Task: estimate the r2SCAN+rVV10 result for Cs2Pd3US6 in Fmmm.
Answer: shear elastic modulus 15.2 GPa, elastic modulus 39.5 GPa, Poisson's ratio (μ) 0.30, ρ_calc 5.39 g cm⁻³, inverse volume compressibility 31.3 GPa and elastic anisotropy index Aᵁ 0.62

Q: What does DFT-r2SCAN give for Pt₉Sn₂Ge in #123?
A: The shear elastic modulus is 57.4 GPa, the elastic modulus is 159 GPa, the Poisson's ratio (μ) is 0.38, the ρ_calc is 17.9 g cm⁻³, the inverse volume compressibility is 224 GPa and the elastic anisotropy index Aᵁ is 0.33.

Task: estimate the DFT-r2SCAN result for CaMgInGa in #216.
Answer: shear elastic modulus 12.9 GPa, elastic modulus 35.3 GPa, Poisson's ratio (μ) 0.36, ρ_calc 4.44 g cm⁻³, inverse volume compressibility 43.2 GPa and elastic anisotropy index Aᵁ 0.05

Q: What does DFT-r2SCAN give for NbRu₂Ir in #123?
A: The shear elastic modulus is 157 GPa, the elastic modulus is 402 GPa, the Poisson's ratio (μ) is 0.28, the ρ_calc is 13.9 g cm⁻³, the inverse volume compressibility is 306 GPa and the elastic anisotropy index Aᵁ is 0.85.

Task: estimate the DFT-r2SCAN result for ZrMn₂ in #194.
Answer: shear elastic modulus 79.5 GPa, elastic modulus 182 GPa, Poisson's ratio (μ) 0.14, ρ_calc 6.70 g cm⁻³, inverse volume compressibility 85.0 GPa and elastic anisotropy index Aᵁ 0.00
In the lab, it shows a bulk modulus of 150 GPa (powder, high-pressure X-ray diffraction).

Q: What does DFT-r2SCAN give for Ba₂Ag₃ZnGa₄ in #115?
A: The shear elastic modulus is 18.6 GPa, the elastic modulus is 50.2 GPa, the Poisson's ratio (μ) is 0.35, the ρ_calc is 6.76 g cm⁻³, the inverse volume compressibility is 54.2 GPa and the elastic anisotropy index Aᵁ is 1.3.

Q: What does DFT-r2SCAN give for MgCr6P4 in P-6m2?
A: The shear elastic modulus is 74.2 GPa, the elastic modulus is 179 GPa, the Poisson's ratio (μ) is 0.21, the ρ_calc is 5.01 g cm⁻³, the inverse volume compressibility is 102 GPa and the elastic anisotropy index Aᵁ is 0.01.

Q: What does r2SCAN+rVV10 give for C₉H₇BrO₂ in #1?
A: The shear elastic modulus is 5.4 GPa, the elastic modulus is 14.4 GPa, the Poisson's ratio (μ) is 0.33, the ρ_calc is 2.00 g cm⁻³, the inverse volume compressibility is 13.7 GPa and the elastic anisotropy index Aᵁ is 9.2.

Task: estimate the DFT-r2SCAN result for LaIrGaN in P4/nmm.
Answer: shear elastic modulus 45.3 GPa, elastic modulus 123 GPa, Poisson's ratio (μ) 0.35, ρ_calc 9.85 g cm⁻³, inverse volume compressibility 136 GPa and elastic anisotropy index Aᵁ 0.29

Task: estimate the DFT-r2SCAN result for Y6MgZn in I4/mmm.
Answer: shear elastic modulus 28.8 GPa, elastic modulus 70.8 GPa, Poisson's ratio (μ) 0.23, ρ_calc 4.42 g cm⁻³, inverse volume compressibility 43.5 GPa and elastic anisotropy index Aᵁ 0.99

Q: What does DFT-r2SCAN give for HfTiSi in P-62m?
A: The shear elastic modulus is 97.0 GPa, the elastic modulus is 240 GPa, the Poisson's ratio (μ) is 0.24, the ρ_calc is 8.23 g cm⁻³, the inverse volume compressibility is 150 GPa and the elastic anisotropy index Aᵁ is 0.44.

Task: estimate the DFT-r2SCAN result for Dy₃Ni₆Al₂ in #229.
Answer: shear elastic modulus 56.3 GPa, elastic modulus 144 GPa, Poisson's ratio (μ) 0.28, ρ_calc 8.56 g cm⁻³, inverse volume compressibility 110 GPa and elastic anisotropy index Aᵁ 0.37